Compound  Space group  System  Functional  Remark  Result  experiment
rhombohedral BiI3  R-3  -  MACE-MPA-0+D3(BJ) (machine-learned potential)  -  energy of formation -0.84 eV per atom  formation enthalpy = -0.3905 eV/atom (298 K)
ZrCo₆Si₄Ge₂  #156  -  RPBE  -  computed band gap 0.00 eV  -
silver bifluoride  #166  neutral missing fluorine atom, 52-atom host supercell  PBE0  -  computed gap between filled and empty levels 1.805 eV; net spin moment of the cell 1 μB; largest spin moment on one atom 0.132 μB  -
Cs₂Au₂Br₃Cl₃ (110) surface  #42  12.0 Å thick film  DFT (PBE)  -  distance between the film's outermost nuclei 11.18 Å  -
PdNiGe₂ (010) surface  #11  5.2 Å thick film  DFT (PBEsol)  doubtful  density of states within about 0.2 eV of the Fermi level 0.421 states/eV per atom  -
Co2NiPt2CuAl6  Pmm2  -  PET-OMat-S (machine-learned potential)  -  volume 13.1 Å³ per atom  -
ZrSnS₄  #10  nanosheet, 2L  hybrid DFT (HSE06)  -  computed band gap 1.10 eV  -
Sn2GeC3Si4  Cm  -  DFT (PBEsol)  -  density of states within about 0.4 eV of the Fermi level 0.200 states/eV per atom  -
TlIn (112̄0) surface  #166  10.4 Å thick film  DFT (PBEsol)  -  work function 3.67 eV  -
Pb4SnSe5  R-3m  (11-20) surface, 4.3 Å film  DFT (PBEsol)  -  mean distance to the nearest neighbour 2.791 Å; distance between the film's outermost nuclei 2.014 Å; shortest distance between two atoms 2.723 Å  -
ordered Sc₀.₇₅Ga₀.₂₅N  #166  substitutional cobalt on the gallium site, 1 of 4 replaced  DFT (PBE)  -  substitution energy 0.74 eV  -
ordered Ga₀.₈Al₀.₂Sb (100) surface  #44  8.7 Å thick film  DFT (LDA)  -  electron affinity 4.14 eV  -
alpha-cristobalite SiO2  P41212  -  DFT (PBE)  -  volume 15.4 Å³ per atom  volume = 14.36 Å³/atom (301 K, diffraction)
InScAl₂O₆  #14  -  PBEsol0  -  computed smallest direct gap 4.121 eV  -
Ga₄PN₃  #8  -  PET-OMAD-S (machine-learned potential)  -  volume 13.6 Å³ per atom  -
Mg₂ZnO₃ (001) surface  #71  4.5 Å thick film  DFT (PBE)  -  computed band gap 0.41 eV  -
ordered Zr₀.₂Ti₀.₈N  #12  -  PET-MAD-S 1.6 (machine-learned potential)  without LO-TO splitting  top optical phonon 574 cm⁻¹  -
Al₃Ag  -  (111) slab, thickness of about 9 Å, with substitution of the outermost Ag by Sn  DFT (PBE)  -  work function 4.16 eV  -
Hf₂ZrMoPb₂ (001) surface  #71  15.1 Å thick film  r2SCAN+SOC  -  work function 4.08 eV  -
HfZrTiN₃  #156  -  PET-MAD-S 1.6 (machine-learned potential)  -  elastic constant C44 177.2 GPa; Poisson's ratio (Hill average) 0.238  -
MoReSn₂S₈  #156  neutral sulfur antisite on the tin site (site 2 of 2), 36-atom supercell, elemental reference states  PBE+D3(BJ)  -  defect formation energy 1.53 eV  -
delta′-NbN  P63/mmc  -  DFT (PBE)  -  density of states within about 0.2 eV of the Fermi level 0.199 states/eV per atom; mean Fermi velocity 4.745 10⁵ m/s  -
LaNiBN (100) surface  #129  5.6 Å thick film  DFT (PBE)  -  work function 2.93 eV  -
ordered Mg₀.₅Zn₀.₅Te  #8  -  DFT (PBEsol)  -  highest zone-centre vibration of the computed cell 265.4 cm⁻¹  -